- InAlSb2 (P-4m2), (110)-plane biaxial strain: +2%, cell clamped out of plane: DFT (PBEsol) (remark: doubtful: the gap is so narrow that the bands may be inverted) m_h* (harmonic average over directions) 0.046 m_e
- Ba2TaSnO6 (P4/mmm): revTPSS (remark: doubtful: it includes the strain energy of another functional's geometry) E_form -2.60 eV per atom
- NaBe2Ge2 (P4/nmm), using the CaBe2Ge2 cell parameters: SCAN density of electronic states g(E) within roughly 0.2 eV on either side of the Fermi level 0.285 states/eV per atom
- rutile-type ruthenia: DFT (PBEsol) cell parameter a 4.469 Å, lattice parameter c 3.093 Å, ρ_calc 7.155 g/cm^3, mean distance to the closest neighbouring atom 1.934 Å, shortest Ru–X distance (X in the first shell) 1.934 Å, maximum first-shell Ru–neighbour separation r_max 1.973 Å; vs experimental value: a = 4.51, c = 3.11 Å (tetragonal), density 7.05 g/cm³ (tetragonal, 298 K)
- Hf3TiN4 (Pm-3m), +0.5% [111] uniaxial strain: DFT (PBE) cell volume per atom 11.4 Å^3/atom
- MgZnCl4 (C2/m), (100) in-plane biaxial strain of +1.6%: MACE-MPA-0+D3(BJ) (machine-learned potential) elastic strain energy 3.116 meV atom⁻¹, average in-plane stress (tensile positive) 1.426 GPa
- Cs3Rb5O4 (Cm), Cm order with 58% unlike pairs: SevenNet-0 (machine-learned potential) (remark: doubtful: it relaxed to a cell whose proportions differ from the given one's by over 8%) E_form -0.99 eV per atom
- TaOS (Cmmm): DFT (PBE) cell parameter a 6.793 Å, b 8.591 Å, lattice parameter c 3.210 Å, ρ_calc 8.121 g/cm^3, mean distance to the closest neighbouring atom 2.192 Å, shortest Ta–X distance (X in the first shell) 2.058 Å
- rhombohedral tungsten(IV) sulfide, -1.6% [11-20] uniaxial strain: optB88-vdW computed electronic band gap 1.06 eV; vs experimental value: unstrained WS2 (3R, R3m): optical gap 2.07 eV
- WMoS4 (Pm), (001) in-plane biaxial strain of -2.4%: PBE+D3(BJ) density of electronic states g(E) within roughly 0.4 eV on either side of the Fermi level 0.292 states/eV per atom, elastic strain energy 15.45 meV atom⁻¹, average in-plane stress (tensile positive) -5.755 GPa
- InGaAl8As10 (Cm), (100)-plane biaxial strain: +2%, cell clamped out of plane: HSE06@PBE computed min. direct gap 1.581 eV
- AlB3As4 (Imm2), P = 4.5 GPa: rev-vdW-DF2 (remark: doubtful: the average over energy may be far from the value at the Fermi level itself, and can even change the other way) density of electronic states g(E) within roughly 0.4 eV on either side of the Fermi level 0.158 states/eV per atom
- Co3SeSn2S (R3m): DFT-LDA (remark: doubtful: it includes the strain energy of another functional's geometry) E_form -0.30 eV per atom
- cubic PbZrO3 (Pm-3m), started as Pmmm: LAK computed min. direct gap 3.078 eV
- TiWAl (P-6m2), at 7.5 GPa: DFT (PBE) cell volume per atom 15.3 Å^3/atom
- CuAlSSe (R3m): r2SCAN meta-GGA wavenumber of the lowest-lying optical phonon at the Brillouin zone centre (negative if imaginary) 60.09 cm-1
- SrPdZnGe2 (I-4m2): PET-OMat-S (machine-learned potential) arithmetic mean of the Voigt and Reuss shear moduli 29.05 GPa, E_Hill 75.85 GPa, stiffness matrix element C11 107.4 GPa, stiffness matrix element C12 25.91 GPa, stiffness matrix element C13 54.78 GPa, stiffness matrix element C33 105.9 GPa
- TaSi5Ge6 (P-4m2), P = 6 GPa: DFT (PBEsol) ΔV/V -6.290 %
- α-cristobalite SiO2 (P41212), +3.6% biaxial strain in the (001) plane, other dimensions held: revPBE+D3(BJ) computed electronic band gap 5.74 eV; vs experimental value: unstrained SiO2 (amorphous, fused silica): band gap 8.9 eV
- rock-salt InN (Fm-3m), at 6 GPa: SevenNet-0 (machine-learned potential) cell volume per atom 12.6 Å^3/atom; vs experimental value: InN (P63mc) at ambient pressure: volume 15.39 Å³/atom (diffraction)
- vacancy-ordered double perovskite cesium hexachloroplatinate(IV), (001) in-plane biaxial strain of -1.5%: HSE06@PBE computed electronic band gap 3.33 eV; vs experimental value: unstrained Cs2PtCl6 (Fm-3m): optical gap 2.16 eV (powder)
- Sn4GeSi3 (R3m), (0001) in-plane biaxial strain of +1%: PET-OMat-S (machine-learned potential) cell volume per atom 28.6 Å^3/atom
- CdZnSSe (P3m1): PET-OMAD-S (machine-learned potential) wavenumber of the lowest-lying optical phonon at the Brillouin zone centre (negative if imaginary) 46.16 cm-1
- rock-salt zirconium(IV) carbide: DFT (PBEsol) density of electronic states g(E) within roughly 0.2 eV on either side of the Fermi level 0.153 states/eV per atom, ⟨v_F⟩ 5.655 10⁵ m/s, arithmetic mean of the Voigt and Reuss shear moduli 174.1 GPa, E_Hill 420.1 GPa, stiffness matrix element C11 506.5 GPa, stiffness matrix element C12 104.7 GPa; vs experimental value: shear modulus 163.5 GPa (isotropic average), Young's modulus 402 GPa (nanoindentation), C11 472 GPa (cubic, single crystal, 298 K), C12 98.7 GPa (cubic, single crystal, 298 K)
- LiMnAs (P4/nmm): DFT (PBE) cell volume per atom 16.8 Å^3/atom
- Sb2Te3 (diantimony tritelluride) (R-3m), P = 8 GPa: PBE0 computed electronic band gap 0.00 eV; vs experimental value: Sb2Te3 (R-3m) at ambient pressure: band gap 0.3 eV (300 K)
- CaZn3O4 (Amm2): PBE0@PBE computed electronic band gap 3.65 eV
- Al2PN (P-4m2): DFT (PBE) (remark: doubtful: differences from other cells or methods may come from unequal k-meshes, smearings or other settings) B_0 118 GPa
- Al3NPSb (Cm), +1% [100] uniaxial strain: r2SCAN meta-GGA cell volume per atom 18.6 Å^3/atom
- SiCO4 (P2), -3.6% biaxial strain in the (010) plane, other dimensions held: DFT (PBEsol) (remark: doubtful) m_h* (harmonic average over directions) 4.521 m_e, elastic strain energy 25.17 meV atom⁻¹
- Sc2Te3 (scandium sesquitelluride), atomically thin sheet: DFT (PBE) electron affinity χ 4.72 eV
- ZrSnTe4 (P2/m), +2% [001] uniaxial strain: PBE+D3(BJ) maximum first-shell Te–neighbour separation r_max 3.066 Å, mean ε_trans -0.682 %